Computed values

SCAN predicts that Mg2Zn2SiGeO8 (No. 8) (remark: doubtful: it includes the strain energy of another functional's geometry) has an enthalpy of formation of -2.37 eV per atom.
DFT (PBE) gives Sn3SeTe2 (P-3m1) an enthalpy of formation of -0.33 eV per atom.
DFT (PBE) gives BaSrTiVO6 (Pmmm) an enthalpy of formation of -2.92 eV per atom.
DFT (PBE) predicts that Zn4S3Se (No. 38) has an enthalpy of formation of -0.78 eV per atom.
PBE+D3(BJ) predicts that a sheet of AlVSe2Te2 (Pm) (1 layer) has an enthalpy of formation of -0.33 eV per atom.
PBE+D3 predicts that Cs2PbO3 (No. 63) (remark: doubtful: it includes the strain energy of another functional's geometry) has an enthalpy of formation of -1.27 eV per atom.
DFT (r2SCAN) predicts that wurtzite CdSe (remark: doubtful: it includes the strain energy of another functional's geometry) has an enthalpy of formation of -0.75 eV per atom. Measurements on CdSe (P63mc) find a formation enthalpy of -0.705 eV/atom (α (hexagonal), 298 K).
rVV10 predicts that wurtzite MgSe (P63mc) (remark: doubtful: it includes the strain energy of another functional's geometry) has an enthalpy of formation of -1.27 eV per atom. As measured, MgSe (rocksalt, Fm-3m) has a formation enthalpy of -272.3 kJ/mol (298 K).
PBE+D3(BJ) gives In6Te2Se3S (Cm) an enthalpy of formation of -0.42 eV per atom.
DFT (PBEsol) gives Mg2Ga3AlO8 (No. 8) (remark: doubtful: it includes the strain energy of another functional's geometry) an enthalpy of formation of -2.40 eV per atom.
PET-OMAD-S (machine-learned potential) gives Sn4PbS3Te2 (No. 160) an enthalpy of formation of -0.40 eV per atom.
DFT (PBE) gives a sheet of NbSSe (R3m) (1 layer) (remark: doubtful: it includes the strain energy of another functional's geometry) an enthalpy of formation of -0.94 eV per atom.
PET-OMAD-S+D3(BJ) (machine-learned potential) predicts that GaAl2N3 (No. 36) has an enthalpy of formation of -1.26 eV per atom.
DFT (PBEsol) gives Cu2NI (C2) an enthalpy of formation of 0.28 eV per atom.
PET-OMat-S (machine-learned potential) predicts that Au3Y3Se4S2 (R3) has an enthalpy of formation of -1.07 eV per atom.
BLYP gives 4H-SiC (remark: doubtful: it includes the strain energy of another functional's geometry) an enthalpy of formation of -0.27 eV per atom. When it is measured, the formation enthalpy is -66.6 kJ/mol (4H).
MACE-MPA-0 (machine-learned potential) predicts that Li2TiO3 (Immm) has an enthalpy of formation of -2.75 eV per atom. As measured, Li2TiO3 (C2/c) has a formation enthalpy of -1671 kJ/mol, or -2.886 eV/atom (298.15 K, National Bureau of Standards selected value).
DFT (PBE) predicts that NbBiCl (No. 156) (remark: doubtful: it includes the strain energy of another functional's geometry) has an enthalpy of formation of -0.40 eV per atom.
DFT-LDA gives CoNiIrSi6 (No. 44) (remark: doubtful: it includes the strain energy of another functional's geometry) an enthalpy of formation of -0.56 eV per atom.
DFT (r2SCAN) predicts that Co2CuS4 (No. 227) has an enthalpy of formation of -0.53 eV per atom.
PET-OMat-S (machine-learned potential) gives CoPtNi (No. 44) an enthalpy of formation of -0.08 eV per atom.
PET-OMat-S (machine-learned potential) predicts that Ti5VN6 (No. 12) has an enthalpy of formation of -1.66 eV per atom.
rSCAN predicts that 2H-WTe2 (remark: doubtful: it includes the strain energy of another functional's geometry) has an enthalpy of formation of -0.09 eV per atom. In experiments on WTe2 (Pmn21), the formation enthalpy is -38 kJ/mol (single crystal, 298.15 K, fluorine combustion calorimetry).
DFT (r2SCAN) predicts that Co2Ni2AlIn3 (I4mm) (remark: doubtful: it includes the strain energy of another functional's geometry) has an enthalpy of formation of -0.09 eV per atom.
DFT (PBE) gives In4AlAs5 (No. 82) an enthalpy of formation of -0.29 eV per atom.
DFT (PBE) predicts that Ga3AlO6 (No. 146) (remark: doubtful: it includes the strain energy of another functional's geometry) has an enthalpy of formation of -2.07 eV per atom.
PET-OMat-S (machine-learned potential) gives InGaSb2 (No. 8) an enthalpy of formation of 0.02 eV per atom.
PET-OMat-S (machine-learned potential) gives TaNbAs2Sb2 (Cm) an enthalpy of formation of -0.28 eV per atom.
DFT-LDA predicts that γ-TaNO (remark: doubtful: it includes the strain energy of another functional's geometry) has an enthalpy of formation of -2.41 eV per atom.
PBEsol+D3(BJ) gives In2Ga2PSb3 (No. 8) (remark: doubtful: it includes the strain energy of another functional's geometry) an enthalpy of formation of -0.04 eV per atom.
PET-MAD-S 1.6 (machine-learned potential) gives Rb2AgSbI6 (No. 123) an enthalpy of formation of -1.02 eV per atom.
DFT (r2SCAN) gives InAlO3 (No. 8) (remark: doubtful: it includes the strain energy of another functional's geometry) an enthalpy of formation of -2.44 eV per atom.